According to DFT (PBEsol), AuCu4Rh [Pmmm] (-1.5% biaxial strain in the (001) plane) has a volume per atom of 12.8 Å^3/atom. According to HSEsol, AlNZr3 [Cmcm] has a computed energy gap of 0.00 eV. According to GFN1-xTB (tight binding), ordered Ge1.5Si0.5C [Cm] (at 5 GPa) has an average DOS within approximately ±0.2 eV of the Fermi level of 0.063 states/eV per atom. At the BLYP level, InIr7 [Fm-3m] shows a modulus of rigidity (Hill average) of 127.2 GPa, a Young's modulus (Voigt–Reuss–Hill average) of 327.7 GPa, a C11 of 379.4 GPa, a C12 of 196.1 GPa, a C44 of 158.5 GPa and a VRH Poisson's ratio of 0.288. At the rVV10 level, GeTe5 [Cmcm] (remark: doubtful) shows an average DOS within approximately ±0.4 eV of the Fermi level of 0.527 states/eV per atom. According to MACE-MPA-0 (machine-learned potential), Pd5Ru [C2/m] (+1.6% uniaxial strain along [100], other dimensions held) has an energy relative to the unstrained structure of 3.085 meV atom⁻¹ and an applied uniaxial stress (σ > 0 for tension) of 3.980 GPa. At the PBE0 level, HfO3Sr [I4/mcm] (on the lattice of SrTiO3) shows a computed Eg^dir of 6.911 eV. When HfO3Sr (Pnma) is measured, the band gap is 6.1 eV (film, spectroscopic ellipsometry). According to DFT (PBEsol), CrIr7 [Fm-3m] (+1.5% biaxial strain in the (111) plane) (remark: doubtful) has a magnetocrystalline anisotropy energy E_MCA (positive favors an easy axis) of 0.002 meV atom⁻¹. At the GFN1-xTB (tight binding) level, AlGa4NP4 [P1] (-2.4% biaxial strain in the (001) plane, other dimensions held) shows an energy relative to the unstrained structure of 12.95 meV atom⁻¹ and an avg. in-plane stress (+ = tension) of -4.500 GPa. At the WC level, CaAu2Si2 [I4/mmm] shows an average DOS within approximately ±0.2 eV of the Fermi level of 0.279 states/eV per atom. According to HSE06@PBE, Tl3NbP2Cl2 [Fmm2] has a computed Eg^dir of 1.787 eV. At the DFT (PBEsol) level, Co5Ti3 [P4/mmm] shows a bulk elastic modulus of 188 GPa. At the M05-2X level, Cd3Se5TeZn3 [P3m1] shows a computed energy gap of 3.78 eV. At the vdW-DF level, CO2 [P42/mnm] shows a computed Eg^dir of 7.288 eV. At the PET-OMat-S+D3(BJ) (machine-learned potential) level, C5H5BrClN [Pca21] (at 0.5 GPa) (remark: without LO-TO splitting) shows a maximum zone-center phonon frequency (no LO-TO splitting) of 3175 cm-1. According to DFT (PBEsol), BiLaO4 [C2/c] (-1% uniaxial strain along [010]) has a volume per atom of 14.6 Å^3/atom. According to DFT (PBEsol), N2OZr2 [Cmc21] (on the lattice of Ti2N2O) (remark: doubtful) has a total (electronic + ionic) dielectric constant of 25.8. According to DFT (PBEsol), Co4Ni [Immm] has a volume per atom of 10.4 Å^3/atom. At the HSE06+D3 level, YAlCl6 [C2] shows a volume per atom of 27.1 Å^3/atom. According to DFT (LDA), InSSc2 [R-3m] (+3% uniaxial strain along [1-100]) has a volume per atom of 19.8 Å^3/atom. At the DFT (r2SCAN) level, Hf2O8TiV [Pmm2] (+1.6% uniaxial strain along [010]) shows a longest V bond length in the first coordination shell of 2.002 Å and an average Poisson strain of -0.444 %. At the DFT (PBEsol) level, Ba3GeSe4 [P4/mmm] shows a median of the energy distribution of optical transitions of 3.336 eV. According to revPBE0, B6Ca [Pm-3m] has a volume per atom of 10.2 Å^3/atom. As measured, it has a volume of 10.21 Å³/atom (diffraction). According to hybrid DFT (HSE06), In2MgSe2Te2 [C2] (-3.6% biaxial strain in the (001) plane, other dimensions held) has a computed energy gap of 1.81 eV.